We ran PET-OMat-S (machine-learned potential) on Ba₂TiSnO₆ (Fm3̄m, cubic) (biaxial ε∥ = -2.4%, (001) plane) and found that its lowest optical phonon at the zone centre (negative if imaginary) is 102.5 cm⁻¹.
When PbZnTe₂ (P6₃mc, hexagonal) is calculated with HSE06@PBE, the calculated band gap is 0.9 eV.
When alpha-Fe2O3 (R-3c) is calculated with LAK (remark: doubtful: the run may have ended in a false, metastable or unconverged electronic or spin state), the largest spin moment on one atom is 4.071 μB. As measured, it has an ordered moment of 5 μB (α, corundum, for Fe, approximate, neutron diffraction).
We ran r2SCAN meta-GGA on In₄PO₄I (C2/m, monoclinic) (+3% [100] uniaxial strain) and found that its longest distance from P to its first shell of neighbours is 2.668 Å and its mean transverse strain is -0.929 %.
We ran DFT (PBE) on Tl₆VNbO₈ (Amm2, orthorhombic) and found that its density is 7.087 g/cm³, its mean distance to the nearest neighbour is 2.093 Å, its lattice constant a is 11.13 Å, its lattice constant b is 8.441 Å, its lattice constant c is 7.471 Å and its mean distance from the V site to its 4 nearest neighbours is 1.739 Å.
We ran BLYP on cubic PbHfO₃ (Pm3̄m, cubic) (remark: doubtful) and found that its hole mass (harmonic mean over directions) is 1.671 m_e.
We ran DFT-LDA on In2GaAs3 (I-4m2) and found that its volume is 26 Å³ per atom.
When PtTe₂ (P3̄m1, trigonal) is calculated with DFT-LDA, the volume is 24 Å³ per atom. As measured, it has a volume of 24.43 Å³/atom (diffraction).
When Cu₂In₂SnSb (P4̄m2, tetragonal) is calculated with MACE-MPA-0 (machine-learned potential), the lowest optical phonon at the zone centre (negative if imaginary) is 49.44 cm⁻¹.
When rock salt LiCl (+2% biaxial (001) strain at constant perpendicular cell length) is calculated with DFT (PBEsol), the calculated smallest direct gap is 6.049 eV. In the lab, unstrained LiCl (rock salt, Fm-3m) shows a band gap of 9.4 eV (mostly low-temperature values).
We ran r2SCAN meta-GGA on Pb₃SnTi₂O₉ (Cmmm, orthorhombic) and found that its lattice constant a is 5.642 Å, its lattice constant b is 16.91 Å, its lattice constant c is 3.997 Å, its density is 8.534 g/cm³, its mean distance to the nearest neighbour is 2.100 Å and its shortest distance from Sn to its first shell of neighbours is 1.999 Å.
We ran PBE+D3(BJ) on InGaAlP₃ (Imm2, orthorhombic) (+3% biaxial (001) strain at constant perpendicular cell length) and found that its mean electron mass is 0.09 electron masses.